As2 La3 P1(001) slab (space group Immm), 19.3 Å film; DFT (PBEsol); surface formation energy 1.2 J m⁻²
Ge2 Mg1 Sc2(100) slab (space group P4/mbm), 13.9 Å film; r2SCAN meta-GGA; mean density of states in a window of roughly ±0.2 eV centred on EF 0.349 states/eV per atom
Ca2MoO5 (space group C2); DFT-LDA; calculated band gap 3.0 eV
Sc4Pd2NiZn (space group R-3m), neutral Sc-on-Zn antisite, 32-atom cell, from the pure elements; HSE06 hybrid DFT (remark: doubtful: it includes the strain energy of another functional's geometry); formation enthalpy 1.8 eV
Ga2Te2BrI (space group Cm), neutral Te-on-I antisite, 36-atom cell; BLYP+D3(BJ) (remark: doubtful); calculated largest energy gap near the Fermi level 0.347 eV
Ni1 Pt3 (space group P-6m2), neutral Ni-on-Pt antisite defect (next to 12 Pt), 36-atom cell; r2SCAN+rVV10 (remark: doubtful: the run may have ended in a false, metastable or unconverged electronic or spin state); mean density of states in a window of roughly ±0.4 eV centred on EF 1.130 states/eV per atom; spin polarisation in the vicinity of the Fermi level -47.63 %; net magnetic moment of the simulation cell (spin only) 18.36 μ_B; largest local spin magnetic moment μ_spin 1.122 μ_B
Fe6Co5Ni, (10-10) film, about 10 Å thick ({211} on the underlying cubic axes); BEEF-vdW; net spin moment 2.2 μ_B/atom
CsAuTe2Se (space group C2/c); EV93; calculated band gap 1.0 eV
In2 S3 Si1 (space group P-1), ultrathin sheet, 3 layers; HISS (remark: doubtful: the k-points may have missed a band edge, or a crossing of bands); E_vac − E_CBM 2.8 eV
Au2 I4 Rb1 Tl1(001) slab (space group I222), 13.0 Å film; r2SCAN meta-GGA; calculated minimum direct energy gap 2.957 eV
Bi2 Pd4 Sr1 (space group I4/mcm), Au-for-Pd substitution, 12.5% Au; r2SCAN+SOC; mean density of states in a window of roughly ±0.4 eV centred on EF 0.485 states/eV per atom
Ba1 Hf1 N2 (space group P4/nmm), Ge-for-N substitution (6-fold site), 1 in 16; r2SCAN meta-GGA; lattice constant a 4.146 Å; cell parameter along the c axis 8.707 Å; average distance from the dopant site to its nearest neighbor 2.561 Å; relative change in mean atomic volume 4.424 %
Ga1 P1 Pd5 (space group P4/mmm); r2SCAN meta-GGA; mean density of states in a window of roughly ±0.4 eV centred on EF 0.172 states/eV per atom
In1 Sb3 Sn2 (space group I4/mmm), S-for-Sb substitution (next to 1 In and 5 Sn), 1 in 15; PET-OMat-S (machine-learned potential); substitution energy -0.6 eV
Cd1 S1 Se1 Zn1 (space group P3m1), neutral vacant Se site (site 1 of 4), 48-atom cell; r2SCAN meta-GGA; calculated largest energy gap near the Fermi level 1.322 eV; calculated energy gap between occupied and unoccupied states 1.322 eV [observed: Cd0.5Zn0.5S0.5Se0.5 (wurtzite, P63mc): band gap = 2.45 eV (film, 300 K, optical transmission)]
TiAg4 (space group I4/m); HSE06 hybrid DFT (remark: doubtful: the average over energy may be far from the value at the Fermi level itself, and can even change the other way); mean density of states in a window of roughly ±0.2 eV centred on EF 0.462 states/eV per atom
Ni3 W1(0001) slab (space group P63/mmc), 4.2 Å film; r2SCAN meta-GGA; work function Φ 5.1 eV
ScHfRhCo (space group F-43m), (110) surface, 11.2 Å film; r2SCAN meta-GGA; average nearest-neighbor distance 2.693 Å; extent of the slab's atomic coordinates along the surface normal 9.304 Å; shortest interatomic distance 2.596 Å
As1 Ca1 Ga2 O7 P1 (space group R3); HSE06 hybrid DFT; average volume per atom 15 Å³ per atom
Fe4RhPd4 (space group I4/mmm); DFT (PBEsol); mean density of states in a window of roughly ±0.4 eV centred on EF 1.029 states/eV per atom; spin polarisation in the vicinity of the Fermi level -42.37 %; largest local spin magnetic moment μ_spin 2.974 μ_B
Al4 Au1 Pd1 Y2 (space group Amm2), neutral vacant Y site (next to 10 Al, 2 Au, 3 Pd and 2 Y), 32-atom cell; DFT (PBEsol); mean density of states in a window of roughly ±0.4 eV centred on EF 0.408 states/eV per atom
In2AlAs2Sb (space group Cm), (010) surface, 8.6 Å film; r2SCAN meta-GGA; valence band maximum below the vacuum level 5.1 eV
LiMg2Ni3H9 (space group P-3m1); r2SCAN meta-GGA; mean density of states in a window of roughly ±0.4 eV centred on EF 0.130 states/eV per atom; LiNiH3–MgNiH3 mixing energy (Pm-3m endmembers as reference) -23.33 meV per atom
Cu3 Nb2 O8 (space group P-1); HSE06 hybrid DFT (remark: not the ground state); largest local spin magnetic moment μ_spin 0.738 μ_B [observed: ordered moment = 0.69 μB (triclinic, polar helicoidal magnetic phase, powder, for Cu, 1.6 K)]
Cd1 S3 Zn2(010) slab (space group Cc), 11.7 Å film; PBEsol+D3(BJ); valence band maximum below the vacuum level 6.0 eV
Ba2 Co1 N1 Zn1 (space group P4/mmm), Al-for-Zn substitution, 1 in 6; DFT (PBEsol); mean density of states in a window of roughly ±0.4 eV centred on EF 0.622 states/eV per atom
Cd4 Ge1 O8 Sn1 (space group F-43m); r2SCAN meta-GGA; lattice constant a 9.042 Å
cadmium hexafluorozirconate (space group Fm-3m), neutral F interstitial, 32-atom cell; DFT-LDA; net magnetic moment of the simulation cell (spin only) 1 μ_B; largest local spin magnetic moment μ_spin 0.712 μ_B
C5 Hf3 Nb1 V1, (010)-oriented film, about 9 Å thick (on the ordered crystal's own axes), with W for the outermost Nb; HSE06 hybrid DFT; work function Φ 3.6 eV
ordered Hg0.2Zn0.8Te (space group Cm), B-for-Zn substitution (site 2 of 4), 1 in 12; DFT (PBEsol); lattice constant a 7.514 Å; unit cell dimension b 4.301 Å; cell parameter along the c axis 17.81 Å; average bond length at the dopant site (4 nearest neighbors) 2.369 Å; relative change in mean atomic volume -1.744 %
Ga2 Pd1 Ru1 (space group Fm-3m), Au-for-Ru substitution, 1 in 8; MACE-MPA-0 (machine-learned potential); substitution energy 0.5 eV
full-Heusler Rh2NiSn, Ag-for-Rh substitution, 1 in 16; DFT (PBEsol); mean density of states in a window of roughly ±0.4 eV centred on EF 1.253 states/eV per atom; net magnetic moment of the simulation cell (spin only) 5.788 μ_B; largest local spin magnetic moment μ_spin 0.510 μ_B